Simulation summary

Within r2SCAN, triclinic Al3BO6 [P-1] is found to have a heat of formation of -3.01 eV/atom.
Within r²SCANh, tetragonal Sr2HfGeO6 [I4/m] is found to have a total magnetic moment per atom of 0.00 μB/atom.
Within r2SCAN, LaTiO2N [I212121] is found to have a total magnetic moment per atom of 0.00 μB/atom.
When BiMnO3 (monoclinic distorted perovskite, C2/c) is measured, the band gap is 0.9 eV (powder, soft X-ray emission and absorption). orthorhombic BiMnO3 [Pnma] was studied in HSE06, where its calculated energy gap equals 2.80 eV.
monoclinic Na2Ca3Sb4 [P21/c] was studied in r²SCAN+rVV10, where its heat of formation equals -0.89 eV/atom.
Cs2CrSiN4 [F-43m] was studied in the RPA on formation and cohesion (on PBEsol's orbitals), where its random-phase-approximation (RPA) formation energy equals -0.54 eV/atom and its E_coh (RPA) equals 4.12 eV/atom.
Sr2CoO3 [C2/m] was studied in r²SCAN+U, where its total magnetic moment per atom equals 0.00 μB/atom.
orthorhombic VRe5B2 [Amm2] was studied in r2SCAN, where its modulus of rigidity (G) equals 186 GPa and its Young's modulus E equals 478 GPa.
tetragonal LiLaBi2 [P4/nmm] was studied in r²SCAN+rVV10, where its volume equals 28.2 Å3/atom.
tetragonal ReNCl4 [I4] was studied in r²SCAN+rVV10, where its D_calc equals 4.20 g/cm^3, its signed distance to the hull of all other phases (positive above) equals 108 meV atom⁻¹ and its E_coh per atom equals 3.65 eV/atom.
Within r2SCAN, BrF5 [Pnma] is found to have a calculated energy gap of 4.30 eV.
Within r2SCAN, rhombohedral Ag3VO4 [R-3] is found to have a total magnetic moment per atom of 0.00 μB/atom.
Within r2SCAN, hexagonal KAu5 [P6/mmm] is found to have a K0 of 92 GPa.
YHf2O5F [Pc] was studied in r2SCAN, where its total magnetic moment per atom equals 0.00 μB/atom.
In the lab, Bi8Te9 (R-3m) shows a volume of 34.02 Å³/atom (diffraction). Within r²SCAN+rVV10, rhombohedral Bi8Te9 [R-3m] is found to have a volume of 35.0 Å3/atom.
Within r2SCAN, cubic Cr2RhO4 [Fd-3m] is found to have a heat of formation of -1.77 eV/atom.
tetragonal LiCoAsO4 [I-42d] was studied in r²SCAN+U, where its calculated energy gap equals 3.11 eV.
Mn2FeNbO6 [R3] was studied in r²SCAN+U, where its site magnetic moment (max.) equals 4.15 Bohr magnetons, its saturation magnetization equals 0.52 T and its energy advantage of parallel spin alignment over the best alternative arrangement equals -119 meV per magnetic atom.
Within r²SCAN+rVV10, Cs2BeCrCl6 [P-1] is found to have a site magnetic moment (max.) of 3.37 Bohr magnetons, a saturation magnetization of 0.00 T and an energy advantage of parallel spin alignment over the best alternative arrangement of -70 meV per magnetic atom.
Experiment gives CrPO4 (Cmcm) an ordered moment of 2.55 μB (for Cr, 5 K, powder neutron diffraction). Within r²SCAN+U, orthorhombic CrPO4 [Cmmm] is found to have a site magnetic moment (max.) of 2.31 Bohr magnetons, a saturation magnetization of 0.00 T and an energy advantage of parallel spin alignment over the best alternative arrangement of -116 meV per magnetic atom.
Within r²SCAN+U, Li3Ni5O8 [R-3m] is found to have a volume of 8.6 Å3/atom.
orthorhombic La2PdSi3 [Fmmm] was studied in r2SCAN, where its heat of formation equals -0.98 eV/atom.
tetragonal Ti2V3N2H4 [I4/mmm] was studied in PBE, where its total magnetic moment per atom equals 0.00 μB/atom.
In experiments on Na3Bi (P63/mmc), the formation enthalpy is -191 kJ/mol. hexagonal Na3Bi [P63/mmc] was studied in r²SCAN+rVV10, where its heat of formation equals -0.49 eV/atom.
Within HSE06, monoclinic TlPbO2Cl [C2/m] is found to have a volume of 20.9 Å3/atom.
Within r2SCAN, a (100)-oriented surface of L12 Cu3Al is found to have an E_surf of 1.77 J/m2.
orthorhombic Ca13Ni2Zn3 [Immm] (spin-unpolarized) was studied in r2SCAN, where its heat of formation equals -0.07 eV/atom.
Within HSE06, orthorhombic SrCaMg2Si2 [Pmn21] is found to have a calculated min. direct gap of 0.33 eV.
orthorhombic LaMo2Re2Si2 [Cmmm] was studied in r2SCAN, where its K0 equals 152 GPa.
Within r²SCAN+U, spinel Co2TiO4 [Fd-3m] is found to have a volume of 10.8 Å3/atom.
Within r2SCAN, trigonal LiMnTe2 [P-3m1] is found to have a site magnetic moment (max.) of 4.15 Bohr magnetons, a saturation magnetization of 0.49 T, a spin polarization ratio at the Fermi energy (absolute value) of 99 % and an energy advantage of parallel spin alignment over the best alternative arrangement of 39 meV per magnetic atom.
rhombohedral NiF3 [R-3] (transition: Curie) was studied in r²SCAN+U fit to orders, Monte Carlo, where its Curie point from a fit to magnetic orderings equals 83 K.